Calculated properties

| compound | space group | case | method | remark | result | observed |
|---|---|---|---|---|---|---|
| Li2CuAlAs2 | R3m | - | PBEsol | - | cell volume per atom 16.6 Å^3/atom | - |
| intermetallic IrPt | R-3m | at the lattice parameters of IrCo | LDA | - | mean nearest-neighbour distance 2.548 Å; ⟨d⟩ from the Pt site to its 12 NNs 2.580 Å | - |
| CdP2SnS6 | R-3 | R-3 site ordering, fraction of unlike pairs = 100% | rev-vdW-DF2 | - | ΔE vs. R3 order 1.388 meV per atom; hole conductivity effective mass (directional harmonic mean) 1.097 mₑ | - |
| antiperovskite Co3InN | - | +2% axial strain in the [111] direction | rSCAN | - | net magnetization 0.66 Bohr magnetons per atom | - |
| Al3P5N8 | Pmm2 | - | LAK | doubtful: it includes the strain energy of another functional's geometry | ΔH_f 0.14 eV atom⁻¹ | - |
| B1 LiCl | - | - | mBJ | - | calculated band gap E_g 8.53 eV | band gap 9.4 eV |
| GeSi3O8 | Immm | +3% biaxial strain in the (010) plane | PBEsol | - | longest Si–X distance (X = first-shell neighbor) 1.938 Å; perpendicular strain ε_⊥ along the (010) normal -0.958 % | - |
| intermetallic CsAu | Pm-3m | uniaxial [111] strain of -2.25%, laterally clamped | optB88-vdW | - | hole conductivity effective mass (directional harmonic mean) 0.157 mₑ; strain energy per atom 2.317 meV per atom; uniaxial stress (+ tensile, − compressive) -0.919 GPa | - |
| Ge2Y2Te5 | P-3m1 | -1.5% axial strain in the [1-100] direction | LDA | - | calculated lowest direct bandgap 0.891 eV | - |
| alpha-Ga2O3 | R-3c | +1.5% biaxial strain in the (0001) plane | LDA | - | hole conductivity effective mass (directional harmonic mean) 1.466 mₑ | - |
| yttrium scandium indium nitride (YSc2InN4) | R-3m | biaxially strained by +1% in the (10-10) plane | PBEsol | - | lattice parameter along the a axis 3.273 Å; c-axis lattice parameter 32.03 Å; mass per unit volume 5.817 g cm⁻³; mean nearest-neighbour distance 2.281 Å; shortest bond length from Y to its first coordination sphere 2.376 Å; longest Y–X distance (X = first-shell neighbor) 2.387 Å | - |
| cubic perovskite SrTiO3 | - | +0.8% axial strain in the [111] direction | PBEsol | - | cell volume per atom 11.9 Å^3/atom | unstrained SrTiO3 (Pm-3m): volume 11.91 Å³/atom (diffraction) |
| intermetallic Mg10TlGa | C2 | biaxially strained by -4.5% in the (001) plane | LAK | doubtful | strain energy per atom 19.80 meV per atom | - |
| ZnO | F-43m | +2% biaxial strain in the (111) plane, other dimensions held | PBEsol+D3(BJ) | - | calculated band gap E_g 0.73 eV | unstrained ZnO (zinc blende, F-43m): band gap 3.27 eV |
| TaSbS5 | I4mm | - | PBE | - | cell volume per atom 35.9 Å^3/atom | - |
| Li3LaBi2 | P-3m1 | - | GW (G0W0 from PBE) | doubtful: the gap is so narrow that the bands may be crossed or inverted | calculated band gap E_g 0.02 eV | - |
| KYSi2O6 | P4/mmm | at 4 GPa | GLLB-SC | - | calculated lowest direct bandgap 7.729 eV | - |
| ruthenium niobium oxide (RuNbO4) | Cmmm | - | MACE-MPA-0 (machine-learned potential) | - | cell volume per atom 11.7 Å^3/atom | - |
| indium iron oxide (InFeO2) | Fddd | - | r2SCAN | - | largest on-site spin moment 3.520 μB | - |
| NaTaSO2 | P4/mmm | (110) biaxial strain, ε_∥ = +2%, ε_⊥ = 0 | GW (G0W0 from PBE) | - | calculated lowest direct bandgap 2.329 eV | - |
| Ti3VSi3Ge | Pm | +2% biaxial strain in the (010) plane | PBEsol | - | longest V–X distance (X = first-shell neighbor) 3.223 Å; perpendicular strain ε_⊥ along the (010) normal -1.948 % | - |
| ordered Hf0.5Ti0.5MoC2 | C2/m | uniaxial [010] strain of -3%, laterally clamped | r2SCAN | - | electronic DOS in a window of about ±0.2 eV centered on the Fermi energy 0.260 states/eV per atom; strain energy per atom 18.97 meV per atom; uniaxial stress (+ tensile, − compressive) -19.60 GPa | - |
| Ba2TiZrO6 | P4/mmm | - | PBE | - | mass per unit volume 6.009 g cm⁻³; mean nearest-neighbour distance 2.203 Å; lattice parameter along the a axis 5.823 Å; c-axis lattice parameter 4.154 Å; ⟨d⟩ from the Ba site to its 12 NNs 2.921 Å | - |
| 2H-GaAs | - | - | PET-OMat-S (machine-learned potential) | - | bulk modulus 58 GPa | GaAs (zincblende, F-43m): bulk modulus 75.5 GPa (300 K) |
| gallium aluminum nitride (Ga5AlN6) | Cm | (100) biaxial strain, ε_∥ = +4.5%, ε_⊥ = 0 | HSE06@PBE | - | calculated band gap E_g 2.40 eV | - |
| Cd5HgS2Se4 | P3m1 | (0001) biaxial strain, ε_∥ = +2.4%, ε_⊥ = 0 | LDA | doubtful: the gap is so narrow that the bands may be crossed or inverted | calculated band gap E_g 0.14 eV | - |
| intermetallic Mn6SnBi | P-6m2 | - | PBE | - | calculated band gap E_g 0.00 eV | - |
| ordered Mo0.5W0.5Te2 | C2/m | uniaxial [010] strain of -1.5%, laterally clamped | rVV10 | doubtful | hole conductivity effective mass (directional harmonic mean) 0.631 mₑ | - |
| 21R-SiC | - | - | PBE | - | cell volume per atom 10.5 Å^3/atom | SiC (P3m1): volume 10.33 Å³/atom (diffraction) |
| orthorhombic BiF3 | - | biaxially strained by -1% in the (001) plane | PET-OMAD-S+D3(BJ) (machine-learned potential) | - | strain energy per atom 1.058 meV per atom; average in-plane stress (σ_xx + σ_yy)/2 (tensile > 0) -1.220 GPa | - |
| intermetallic NiAl4 | I4/mmm | - | PBEsol | - | mass per unit volume 3.830 g cm⁻³; mean nearest-neighbour distance 2.603 Å; lattice parameter along the a axis 2.780 Å; c-axis lattice parameter 18.69 Å; ⟨d⟩ from the Ni site to its 12 NNs 2.584 Å | - |
| GaVS4 | Cmcm | -1.6% biaxial strain in the (001) plane | PBEsol | - | calculated band gap E_g 0.27 eV | - |